Volume: theory against experiment

### BaMgTe2O7 (Ama2)
| source | value | notes |
|---|---|---|
| experiment | 14.04 Å³/atom | 296 K, diffraction |
| r2SCAN | 14.12 Å³/atom | calculated |
| PBE | 14.69 Å³/atom | calculated |
| HSE06 | 14.22 Å³/atom | calculated |

### C5H5AgClN5O4 (P-1)
| source | value | notes |
|---|---|---|
| experiment | 10.72 Å³/atom | 113 K, diffraction |
| r2SCAN+rVV10 | 10.44 Å³/atom | calculated |

### SbNS2Cl6 (Immm)
| source | value | notes |
|---|---|---|
| experiment | 26.22 Å³/atom | diffraction |
| r2SCAN+D4 | 25.73 Å³/atom | calculated |
| HSE06+D3 | 27.36 Å³/atom | calculated |
| PET-OMat-S+D3(BJ) (machine-learned potential) | 25.43 Å³/atom | calculated |

### C8P4N12S8 (P-1)
| source | value | notes |
|---|---|---|
| experiment | 19.10 Å³/atom | diffraction |
| experiment | 19.72 Å³/atom | diffraction |
| r2SCAN+rVV10 | 17.74 Å³/atom | calculated |